DFT results

- intermetallic BaLaPt (space group P4/nmm): DFT-PBEsol (remark: doubtful) density of states within about 0.2 eV of the Fermi level 1.008 states/eV per atom
- SrBi<sub>2</sub>HfO<sub>6</sub> (strontium bismuth hafnium oxide) (space group R3): DFT-HSE06 onset of strong absorption (10 per μm) 4.451 eV, reflectance at 589 nm 13.42 %, refractive index at 589 nm 2.156, extinction coefficient at 589 nm 0.000, refractive index at 193 nm 2.730, extinction coefficient at 193 nm 1.112
- intermetallic VFe (space group P4/nmm): DFT-r2SCAN (remark: doubtful) volume 12 Å³ per atom [observed: VFe (Pm-3m): volume = 12.32 Å³/atom (diffraction)]
- InGaS<sub>3</sub> (indium gallium sulfide) (space group P6<sub>1</sub>), -4.5% uniaxial strain along [0001], other dimensions held: HSE12s calculated smallest direct gap 3.421 eV [observed: unstrained InGaS3 (P61): band gap = 2.73 eV (imaging spectroscopic ellipsometry)]
- SeTeZr<sub>2</sub> (space group P-6m2): SevenNet-l3i5 (machine-learned potential) volume 22 Å³ per atom
- AuGe<sub>4</sub> (gold germanide) (space group Ccce): DFT-r2SCAN volume 19 Å³ per atom
- In<sub>3</sub>Ga<sub>2</sub>N<sub>5</sub> (indium gallium nitride) (space group I-4m2): DFT-r2SCAN mean electron effective mass 0.06 electron masses
- O<sub>4</sub>PtSe (space group Cmcm), at 7.5 GPa: DFT (LDA) mean electron effective mass 0.59 electron masses
- CdHgZn<sub>2</sub>Te<sub>4</sub> (cadmium mercury zinc telluride) (space group Pm), +2.4% biaxial strain in the (001) plane: DFT-r2SCAN volume 33 Å³ per atom
- InS<sub>3</sub>Sb (space group Cmc2<sub>1</sub>): HSE06+D3 calculated band gap 1.3 eV
- Ba<sub>4</sub>Br<sub>5</sub>Sb (space group C2/m): DFT-HSE06 calculated smallest direct gap 2.354 eV, hole mass (harmonic mean over directions) 1.495 m_e
- O<sub>11</sub>Sc<sub>2</sub>Si<sub>4</sub> (space group P-1), -1.6% uniaxial strain along [100]: r2SCAN+D3(BJ) (remark: doubtful) hole mass (harmonic mean over directions) 5.522 m_e
- intermetallic Co<sub>6</sub>AgCu (space group C2/m): SevenNet-0 (machine-learned potential) volume 12 Å³ per atom
- C<sub>2</sub>H<sub>4</sub>N<sub>2</sub>Se<sub>2</sub> (space group P2<sub>1</sub>/c), at 2 GPa: r2SCAN+D3(BJ) (remark: doubtful) mean electron effective mass 1.38 electron masses
- VMoNi8 (space group P4/m), -0.8% uniaxial strain along [100]: DFT-PBEsol density of states within about 0.2 eV of the Fermi level 1.185 states/eV per atom, energy relative to the unstrained cell 0.460 meV/atom, uniaxial stress, positive in tension -1.487 GPa
- Br<sub>5</sub>ClCs<sub>2</sub>Sn (space group I4mm): PET-OMat-S (machine-learned potential) shear modulus (Hill average) 3.80 GPa, Young's modulus (Hill average) 9.83 GPa, elastic constant C11 13.05 GPa, elastic constant C12 4.33 GPa, elastic constant C13 6.13 GPa, elastic constant C33 11.98 GPa